DFT results

GeSi3C4 (space group Cm), +2% biaxial strain in the (001) plane by PET-MAD-S 1.6 (machine-learned potential) => volume 11.5 Å³/atom
tetragonal ordered Zr0.5Ti0.5O2 (space group I-4m2, tetragonal), +1.6% biaxial strain in the (001) plane by PBE => volume 13.3 Å³/atom
YSc6GaN8 (space group Pmm2) by PBE => volume 11.8 Å³/atom
K2BaSi4 (space group Ima2), +0.8% uniaxial strain along [010] by CHGNet 0.3.0 (machine-learned potential) => volume 30.4 Å³/atom
Na2SrPbS4 (space group I-42m) by PET-MAD-S 1.6 (machine-learned potential) => volume 26.1 Å³/atom
orthorhombic AuCuSn2 (space group Pmma, orthorhombic) by PBEsol => volume 20.5 Å³/atom
Ti5C2N3 (space group I4/mmm) by PBEsol => volume 9.5 Å³/atom
SnCSi2Se8 (space group P3m1) by PBEsol => volume 48.7 Å³/atom
orthorhombic ordered Sn0.5Si0.5O2 (space group Cmmm, orthorhombic), -1% biaxial strain in the (001) plane by PBE+D3(BJ) => volume 10.0 Å³/atom
orthorhombic RuOS (space group Pmn21, orthorhombic) by PBE => volume 12.4 Å³/atom
monoclinic CoPtPd2Si4 (space group Pm, monoclinic), +1% uniaxial strain along [010] by PET-OMat-S (machine-learned potential) => volume 14.3 Å³/atom
tetragonal Cs2SnBrI5 (space group I4mm, tetragonal), +2.4% biaxial strain in the (001) plane by PBEsol => volume 42.8 Å³/atom
trigonal TiNbCN (space group P3m1, trigonal) by PBE => volume 10.9 Å³/atom
GaAlSb2 (space group R3m), -1% biaxial strain in the (0001) plane by PBEsol => volume 28.5 Å³/atom
tetragonal NbSiC2 (space group P-4m2, tetragonal) by LAK => volume 12.7 Å³/atom
GdNiGe (space group Pnma) by PBE+U => volume 18.4 Å³/atom
orthorhombic ordered Zn0.5Hg0.5S0.5Te0.5 (space group Pmm2, orthorhombic) by PBEsol => volume 26.4 Å³/atom
rocksalt TiN by r²SCAN => volume 9.5 Å³/atom; vs lab value: volume 9.49 Å³/atom (diffraction)
Pt (space group Fm-3m) by LDA => volume 14.7 Å³/atom; vs lab value: volume 15.08 Å³/atom (diffraction)
BeGeCTe (space group I212121) by r²SCAN => volume 16.9 Å³/atom
monoclinic GaAl5As6 (space group Cm, monoclinic), +2% uniaxial strain along [100] by PET-OMAD-S (machine-learned potential) => volume 23.1 Å³/atom
KNbS3 (space group R3m), +1.5% uniaxial strain along [0001] by PBE => volume 24.3 Å³/atom
tetragonal K2PdPbO4 (space group I-4m2, tetragonal) by SevenNet-0 (machine-learned potential) => volume 16.0 Å³/atom
monoclinic Sc3AlO6 (space group Cm, monoclinic) by MACE-MPA-0 (machine-learned potential) => volume 11.5 Å³/atom